DFT results

Ir2P5O12 (C2/m)
functional: PBEsol
remark: doubtful: the average over energy may be far from the value at the Fermi level itself, and can even change the other way
density of states within about 0.4 eV of the Fermi level: 0.137 states/eV per atom

Ir2MgS6 (Cmmm)
functional: PBEsol
density of states within about 0.4 eV of the Fermi level: 0.736 states/eV per atom

Y2BaSe3 (P-3m1), ordered, space group P-3m1
functional: r2SCAN
density of states within about 0.4 eV of the Fermi level: 0.392 states/eV per atom

MgHfRh4Zn2 (P4/mmm), P4/mmm order with 67% unlike pairs
functional: r2SCAN
density of states within about 0.4 eV of the Fermi level: 0.355 states/eV per atom
energy relative to the P4/mmm order with 100% unlike pairs: 1.051 meV/atom

ordered Sn1.25Si0.75Pb (P3m1)
functional: optB88-vdW
density of states within about 0.4 eV of the Fermi level: 0.230 states/eV per atom

Zr4Ni5Au3Sn4 (P-43m)
functional: optB88-vdW
remark: doubtful
density of states within about 0.4 eV of the Fermi level: 0.391 states/eV per atom

Cd3SnPb2As3Sb3 (Cm)
functional: HSE06
density of states within about 0.4 eV of the Fermi level: 0.076 states/eV per atom

Al5Co2 (P63/mmc), under biaxial strain of +1.6% in the (11-20) plane
functional: PBEsol
density of states within about 0.4 eV of the Fermi level: 0.290 states/eV per atom
energy relative to the unstrained cell: 5.662 meV/atom
mean in-plane stress, positive in tension: 4.106 GPa

In2Cu2Au7 (Immm), under biaxial strain of +3% in the (001) plane
functional: vdW-DF2
density of states within about 0.4 eV of the Fermi level: 0.307 states/eV per atom

NiCoCaSi2 (I-4m2)
functional: LDA
density of states within about 0.4 eV of the Fermi level: 0.664 states/eV per atom

Zr4S5Se2Te (P3m1), at a pressure of 8 GPa
functional: rVV10
remark: doubtful: the average over energy may be far from the value at the Fermi level itself, and can even change the other way
density of states within about 0.4 eV of the Fermi level: 0.439 states/eV per atom

Sn4Cd2Se5Te (P3m1)
functional: PBEsol
density of states within about 0.4 eV of the Fermi level: 0.140 states/eV per atom

In3S4 (Fd-3m), under biaxial strain of -2% in the (001) plane
functional: PBEsol
density of states within about 0.4 eV of the Fermi level: 0.324 states/eV per atom
mean in-plane stress, positive in tension: -0.942 GPa

In2GaFe5 (P4/mmm), at a pressure of 5 GPa
functional: PBEsol
density of states within about 0.4 eV of the Fermi level: 0.963 states/eV per atom
spin polarisation near the Fermi level: -47.53 %
largest spin moment on one atom: 2.640 μB

SnAlCo2 (P4/mmm), P4/mmm ordering, 67% unlike pairs
functional: PBEsol
density of states within about 0.4 eV of the Fermi level: 0.519 states/eV per atom
spin polarisation near the Fermi level: -1.55 %
largest spin moment on one atom: 0.642 μB

Hg6Sn2Se6TeS (Imm2)
functional: BLYP
density of states within about 0.4 eV of the Fermi level: 0.283 states/eV per atom

Ga4B2P5Sb (P3m1)
functional: LAK
density of states within about 0.4 eV of the Fermi level: 0.107 states/eV per atom

Cu5Pt4Co3 (P3m1), in the unit cell of Co3Ag4Cu5
functional: HSE12s
remark: doubtful: the cell isn't fully relaxed
density of states within about 0.4 eV of the Fermi level: 0.363 states/eV per atom
spin polarisation near the Fermi level: -21.42 %
largest spin moment on one atom: 2.578 μB

Nb8TaZr3 (R3m)
functional: HSE06
density of states within about 0.4 eV of the Fermi level: 1.294 states/eV per atom

β-Fe2PO5
functional: WC
remark: not the ground state
density of states within about 0.4 eV of the Fermi level: 0.471 states/eV per atom
spin polarisation near the Fermi level: -89.17 %
largest spin moment on one atom: 3.676 μB
experiment: Fe2PO5 (Pnma): ordered moment = 4.22 μB (for Fe, the larger of two iron sites, at 12.1 K)

Ge7Si6C (R3m), at a pressure of 4 GPa
functional: GFN1-xTB (tight binding)
density of states within about 0.4 eV of the Fermi level: 0.100 states/eV per atom

FeCuSi (Cmcm), at 4 GPa
functional: HSE06
density of states within about 0.4 eV of the Fermi level: 0.233 states/eV per atom
largest spin moment on one atom: 2.607 μB

Au5Fe2Si (Pbam)
functional: r2SCAN
remark: not the ground state
density of states within about 0.4 eV of the Fermi level: 0.485 states/eV per atom
spin polarisation near the Fermi level: -43.64 %
largest spin moment on one atom: 3.232 μB

PdUSb2 (P4/nmm), under biaxial strain of +3% in the (001) plane
functional: HSE12s
density of states within about 0.4 eV of the Fermi level: 0.396 states/eV per atom
largest spin moment on one atom: 2.033 μB